Computed values

According to PBE+D3(BJ), trigonal Bi2SbTe3 (space group P3m1) (+2.4% [1-100] uniaxial strain) has an atomic volume of 33.1 A^3/atom. According to PBE+U, Bi4CrCo3O12 (space group R3) has an atomic volume of 12.8 A^3/atom. According to SevenNet-0 (machine-learned potential), tetragonal NiAgRu2 (space group P4mm) has an atomic volume of 14.1 A^3/atom. According to PBEsol+D3(BJ), diamond (carbon) has an atomic volume of 5.6 A^3/atom. In experiments on it, the volume is 5.67 Å³/atom (283 K, diffraction). According to r2SCAN+rVV10, B2 LaCd has an atomic volume of 29.9 A^3/atom. Experimentally, LaCd (Pm-3m) has a volume of 29.66 Å³/atom (diffraction). According to PBE, monoclinic MgCd5S3Te3 (space group Pm) (+3.6% equibiaxial strain in (001)) has an atomic volume of 31.3 A^3/atom. At the PET-OMAD-S (machine-learned potential) level, arsenopyrite (iron arsenic sulfide) (-2.25% equibiaxial strain in (001)) shows an atomic volume of 13.4 A^3/atom. Measurements on unstrained FeAsS (P21/c) find a volume of 14.62 Å³/atom (diffraction). At the PET-OMat-S (machine-learned potential) level, orthorhombic Nb2WCrN4 (space group Amm2) (-1% equibiaxial strain in (001)) shows an atomic volume of 10.1 A^3/atom. At the MACE-MPA-0 (machine-learned potential) level, orthorhombic Mn2CoNiP2 (space group Pmn21) (+3% equibiaxial strain in (001)) shows an atomic volume of 11.8 A^3/atom. At the PBE+U level, orthorhombic CaLaCrO4 (space group Cmcm) shows an atomic volume of 13.1 A^3/atom. According to PET-OMat-S (machine-learned potential), tetragonal MgSnSTe (space group P4/mmm) has an atomic volume of 26.1 A^3/atom. According to PET-OMat-S (machine-learned potential), monoclinic TiWO5 (space group Pm) (pressurized to 7.5 GPa) has an atomic volume of 11.8 A^3/atom. At the revTPSS level, AlN (space group P63/mmc) shows an atomic volume of 8.5 A^3/atom. Experiment gives AlN (P63mc) a volume of 10.43 Å³/atom (diffraction). At the WC level, hexagonal boron phosphide (space group P-6m2) shows an atomic volume of 10.3 A^3/atom. When BP (F-43m) is measured, the volume is 11.68 Å³/atom (diffraction). According to PET-OMAD-S (machine-learned potential), trigonal GaB3As2Sb2 (space group P3m1) has an atomic volume of 17.9 A^3/atom. According to PET-MAD-S 1.6 (machine-learned potential), orthorhombic Na6SiTe (space group Pmmm) has an atomic volume of 37.1 A^3/atom. According to PBEsol, tetragonal Sn2NbZrO6 (space group P4/mmm) has an atomic volume of 13.6 A^3/atom. According to rigid-ion Morse (force field), orthorhombic zirconium titanate (space group P21212) has an atomic volume of 11.5 A^3/atom. According to PET-OMat-S (machine-learned potential), orthorhombic PdNiGeSi (space group Pmm2) (pressurized to 4.5 GPa) has an atomic volume of 13.5 A^3/atom. According to PBE, cubic Sr4Bi3 (space group I-43d) has an atomic volume of 38.1 A^3/atom. Experiment gives it a volume of 36.81 Å³/atom (diffraction). At the PBE level, Cs4ZrSnI12 (space group R-3m) shows an atomic volume of 48.4 A^3/atom. At the PBE level, half-Heusler YNiSb shows an atomic volume of 21.5 A^3/atom. Experimentally, it has a volume of 20.96 Å³/atom (diffraction). According to PBEsol, Cu6TaVSe8 (space group P-4m2) (+2% biaxial strain in the (001) plane) has an atomic volume of 22.2 A^3/atom. According to PBEsol, orthorhombic niobium trialuminide (space group Cmmm) has an atomic volume of 16.1 A^3/atom.